PET-MAD corrected by r2SCAN, by classical dynamics at 300 K gives monoclinic HfO₅SiSr (space group C2/c) (temperature: 1200) a linear expansion coefficient α at 300 K from MD with a DFT-corrected force field of 6.2 ppm/°C.
When BaO2 (I4/mmm) is measured, the bulk modulus is 105 GPa. r²SCAN predicts that CaC2-type BaO₂ has a bulk modulus (K) of 77 GPa, a modulus of elasticity in shear of 40 GPa and an elastic modulus of 102 GPa.
HSE gives tetragonal I₂Pd₂S (space group I4₁/amd) a calculated E_gap of 1.54 eV.
r²SCAN gives tetragonal As₂Rh₂U (space group P4/nmm) a net spin moment of 0.12 Bohr magnetons per atom.
r2SCAN+U gives orthorhombic CoK₃O₄ (space group Pnma) a V/N of 16.8 A^3/atom.
r2SCAN+rVV10 gives tetragonal Cu₈K₃Se₈ (space group P4/mmm) a formation energy from the elements of -0.53 eV per atom.
r2SCAN+rVV10 predicts that tetragonal As₂CsCuMn₂ (space group P4/nmm) has a maximum local moment m_max of 3.97 μ_B, a net magnetization of 0.00 T and a min(E_non-FM) − E_FM of -376 meV per magnetic atom.
r2SCAN+rVV10 predicts that trigonal CoMnSb₂ (space group P3̄m1) has a density of 7.93 g/cm3, a signed distance to the hull of all other phases (positive above) of 6 meV/atom, a cohesive energy of the solid of 3.70 eV per atom and a D(E_F) of 0.32 per eV per atom.
G₀W₀@r2SCAN (with r2SCAN's spin-orbit coupling added) gives trigonal BaS₂Zn (space group P3₁21) a smallest direct bandgap in single-shot GW (G₀W₀) with spin–orbit effects of 4.33 eV and a calculated G0W0+SOC direct–fundamental gap difference of 0.00 eV.
GGA-PBE gives monoclinic K₂MgS₄Zr (space group P2/m) a calculated minimum direct energy gap of 1.26 eV.
GGA-PBEsol gives orthorhombic AsCa₂GePd₄ (space group Pmn2₁) a density of 7.53 g/cm3 and a D(E_F) of 0.32 per eV per atom.
r2SCAN+D4 gives rhombohedral BO₃Sb (space group R3c) a density of 4.65 g/cm3 and a signed distance to the hull of all other phases (positive above) of 78 meV/atom.
DD-r2SCANH with spin-orbit coupling gives monoclinic AsLuO₆Sr₂ (space group C2/m) a calculated E_gap of 6.88 eV.
Experimentally, YMnO3 (P63cm) has an optical gap of 1.35 eV (powder, absorption edge). r²SCAN gives orthorhombic YMnO3 (space group Pnma) a calculated minimum direct energy gap of 1.16 eV.
r2SCAN+rVV10 predicts that Cs2TaBr4F2 (space group C2/m) has a formation energy from the elements of -2.18 eV per atom.
r²SCAN gives Zr3Cu2Zn4 (space group I41/amd) a formation energy from the elements of -0.30 eV per atom.
r2SCAN+rVV10 gives tetragonal AsCrK (space group P4/nmm) a net spin moment of 0.00 Bohr magnetons per atom.
r2SCAN+U predicts that orthorhombic BrCl₅CrMn₂ (space group Pmn2₁) has a maximal altermagnetic spin-splitting energy of 0.30 eV, an average altermagnetic spin splitting of 0.116 eV and an energy gain of the most stable altermagnetic configuration over the lowest non-altermagnetic one of 7.0 meV per magnetic atom.
r²SCAN predicts that Hf4Ti2SbAs2 (space group I-4m2) has a V/N of 18.8 A^3/atom.
When CdS (greenockite, P63mc) is measured, the formation enthalpy is -161.9 kJ/mol (298.15 K). GGA-PBE predicts that cubic CdS (space group Pm3̄m) has a formation energy from the elements of -0.01 eV per atom.
As measured, GeIn2Na2S6 (Cc) has a volume of 25.07 Å³/atom (293 K, diffraction). GGA-PBEsol predicts that tetragonal GeIn₂Na₂S₆ (space group I4̄2d) (compare: mixture) has a V_0 (PBEsol) of 26.28 A^3/atom and an energy of formation ΔE_f (GGA-PBEsol) of -0.722 eV per atom.
r²SCAN gives Li2Mn3Sb2O12 (space group R-3) a formation energy from the elements of -1.83 eV per atom.
r2SCAN+U gives wolframite-type MnMoO₄ a maximum local moment m_max of 4.11 μ_B, a net magnetization of 0.00 T and a min(E_non-FM) − E_FM of -6 meV per magnetic atom.
r2SCAN with independent particles and G0W0's gap, at 589 nm gives cubic NaO₂Rh (space group Fd3̄m) (gap: G0W0, wavelength: 589, thickness: 500) a sub-direct-gap refractive index n(589 nm) of 2.48 and a double refraction at 589 nm (if that is longer than the direct-gap wavelength) of 0.000.
r²SCAN predicts that hexagonal FeMn₃Ti₂ (space group P6₃/mmc) has a maximum local moment m_max of 2.21 μ_B, a net magnetization of 0.00 T and a magnitude of the spin polarization at the Fermi level of 0.0 %.
a learned potential, which relaxed it where DFT didn't predicts that hexagonal AlNi₂ (space group P6₄22) has a volume after relaxation with a machine-learning potential only of 11.48 A^3/atom, an energy of formation from structural optimisation using only a machine-learning force field of -0.441 eV per atom and a ΔE_hull from MLFF-only structural relaxation of 90 meV/atom.
HSE gives cubic BiLaNi (space group F4̄3m) a calculated E_gap of 0.55 eV.
optB86b-vdW predicts that Ca3InGeI5 (space group P3m1) has a calculated minimum direct energy gap of 0.76 eV.
r²SCAN predicts that tetragonal Ag₂Eu₃ (space group P4/mbm) has a formation energy from the elements of -0.25 eV per atom.
In experiments on K2NaInAs2 (Ibam), the volume is 29.26 Å³/atom (diffraction). GGA-PBE gives K2NaInAs2 (space group Ibam) a V/N of 30.3 A^3/atom.
r²SCAN predicts that cubic O₄V₂Zn (space group Fd3̄m) has a formation energy from the elements of -2.40 eV per atom.
GGA-PBE gives Si4B2O11 (space group P-4m2) a V/N of 23.9 A^3/atom.